Simulation summary

Cd₂Hg₂Te₅Zn (space group R3m) by PET-OMat-S (machine-learned potential) => bulk modulus K 34 GPa
Au₂MgSn (space group P4/mmm) by HISS (remark: without LO-TO splitting) => highest phonon wavenumber at q = 0 (without LO–TO splitting) 217 cm-1
SrLaAg2Ga2 (space group P-3m1), +1.2% uniaxial strain along [11-20] by r2SCAN meta-GGA => volume per atom 25.2 Å³/atom
Lu₃SSb₂ (space group P-3m1) by MACE-MPA-0 (machine-learned potential) => elastic stiffness constant C44 59.24 GPa, Poisson's ratio (Voigt–Reuss–Hill average) 0.259, isotropic aggregate V_P 3.761 km/s, polycrystalline transverse sound velocity 2.145 km/s, Debye characteristic temperature from elastic data 242.2 K
Hf2Zr2Se5Te3 (space group Pm) by rVV10 => E_f -1.10 eV/atom
NiSi₄Ti (space group P4/mmm), +1.6% biaxial strain in the (100) plane by SCAN+rVV10 => DOS near E_F (about ±0.2 eV) 0.345 states/eV per atom, strain energy per atom 7.581 meV atom⁻¹, mean biaxial stress (tension positive) 4.956 GPa
Br₄K₂RbTl (space group P2/m), +3.6% biaxial strain in the (001) plane by DFT (PBEsol) => volume per atom 37.2 Å³/atom
As₂GaInO₈ (space group Immm) by MACE-MPA-0 (machine-learned potential) => modulus of rigidity (Hill average) 87.00 GPa, polycrystalline Young's modulus (Hill) 223.0 GPa, highest Γ-point phonon frequency of the simulation cell 749.0 cm-1, energy relative to the composition-weighted average of GaAsO₄ and InAsO₄ in their Cmmm forms 18.70 meV atom⁻¹, Poisson's ratio (Voigt–Reuss–Hill average) 0.282, isotropic aggregate V_P 6.969 km/s
Ga₅P₂Sb₃ (space group I-4m2), on the lattice of Al5P2Sb3 by HSEsol => computed bandgap 0.75 eV; vs lab value: GaP0.40Sb0.60 (alloy, zinc blende, F-43m): band gap = 1.04 eV (film, 300 K, spectroscopic ellipsometry)
InGaAl3As5 (space group Imm2) by DFT (PBEsol) (remark: doubtful) => mean electronic dielectric constant ε_∞ 11.19, polarization-averaged long-wavelength refractive index 3.346
Cd₄S₆SeZn₃ (space group R3m) by r2SCAN meta-GGA => harmonic average of the effective mass of holes over crystal directions 0.487 m_0
Ag₂AlPd₂ (space group I4/mmm), +3% shear strain between [100] and [001] by PET-OMat-S (machine-learned potential) => frequency of the lowest Γ-point optical mode (negative values denote imaginary frequencies) 77.81 cm-1
AgAsLi₂S₄ (space group I-42m) by MS2 => computed lowest direct bandgap 2.234 eV
AgAuNb (space group Cmme) by r2SCAN meta-GGA => frequency of the lowest Γ-point optical mode (negative values denote imaginary frequencies) 41.10 cm-1
Hg₂S₄Si (space group I-42m) by HSE06 hybrid DFT => Debye characteristic temperature from elastic data 198.5 K
Nb₃Ta₄ (space group P6/mmm), -1.2% biaxial strain in the (0001) plane by DFT (PBEsol) => DOS near E_F (about ±0.2 eV) 0.875 states/eV per atom, mean biaxial stress (tension positive) -4.334 GPa
As₂CaNiV (space group I-4m2), on the lattice of SrVNiAs2 by r2SCAN meta-GGA => frequency of the lowest Γ-point optical mode (negative values denote imaginary frequencies) 75.30 cm-1
CsPSr (space group R-3m) by r2SCAN meta-GGA => computed bandgap 0.27 eV
Ge₂SiSn (space group P3m1), at 3 GPa by PBEsol+SOC => DOS near E_F (about ±0.2 eV) 0.115 states/eV per atom
O₂Sc₂Se (space group P-3m1) by rVV10 => elastic stiffness constant C13 83.48 GPa, elastic stiffness constant C33 219.6 GPa, elastic stiffness constant C44 80.71 GPa, Poisson's ratio (Voigt–Reuss–Hill average) 0.273, isotropic aggregate V_P 6.960 km/s, polycrystalline transverse sound velocity 3.890 km/s
PbS₂Sr (space group P4/mmm) by HSE06 hybrid DFT (remark: doubtful: it includes the strain energy of another functional's geometry) => energy relative to the composition-weighted average of PbS and SrS in their Fm-3m forms -21.80 meV atom⁻¹
InGaPBi (space group P3m1) by r2SCAN meta-GGA => unit cell dimension a 4.311 Å, cell length c 7.117 Å, density ρ 6.154 g/cc, mean nearest-neighbor separation 2.515 Å
Ir₂Pb₃Sn (space group Pn-3m), +1.5% shear strain between [001] and [110] by DFT (PBEsol) => strain energy per atom 0.257 meV atom⁻¹, shear stress σ_s 0.231 GPa
Rb2CdO2 (space group I4/mmm) by HSE06 hybrid DFT => volume per atom 25.1 Å³/atom
Hf₃Te₂ (space group I4/mmm) by r2SCAN+D3(BJ) => frequency of the lowest Γ-point optical mode (negative values denote imaginary frequencies) 59.91 cm-1
AlInLi₂Se₄ (space group I-42m) by r2SCAN+D3(BJ)-ATM => harmonic average of the effective mass of holes over crystal directions 1.155 m_0
Ge₂W (space group I4/mmm), +2% biaxial strain in the (001) plane by WC+SOC => DOS near E_F (about ±0.2 eV) 0.267 states/eV per atom, mean carrier speed at the Fermi energy 3.948 10⁵ m/s
InOTi₃ (space group Cmmm) by DFT-LDA => DOS near E_F (about ±0.2 eV) 0.702 states/eV per atom
Al₂GaN₄Y (space group Pmm2) by HSE06 hybrid DFT => frequency of the lowest Γ-point optical mode (negative values denote imaginary frequencies) 131.3 cm-1
Co₂PdPt₅ (space group I4/mmm), -1.2% uniaxial strain along [001] by DFT (PBEsol) => DOS near E_F (about ±0.2 eV) 1.354 states/eV per atom, degree of spin polarisation around E_F -46.08 %, largest local magnetic moment (spin contribution) 1.933 Bohr magnetons, uniaxial normal stress (compression negative) -2.582 GPa
Pb6S5 (space group C2/m) by PET-OMat-S (machine-learned potential) => E_f -0.41 eV/atom
Pb5Se4Te (space group C2/m), +1.5% uniaxial strain along [001], other dimensions held by DFT (PBEsol) (remark: without LO-TO splitting) => highest phonon wavenumber at q = 0 (without LO–TO splitting) 131 cm-1